DFT results

LiBiO3 (space group R3c) by r2SCAN -> volume per atom 11.7 Å³/atom
N-niobia (space group C2/m), -3.6% biaxial strain in the (001) plane by HSE06 -> volume per atom 13.2 Å³/atom; vs experiment: unstrained Nb2O5 (C2/c): volume 11.91 Å³/atom (diffraction)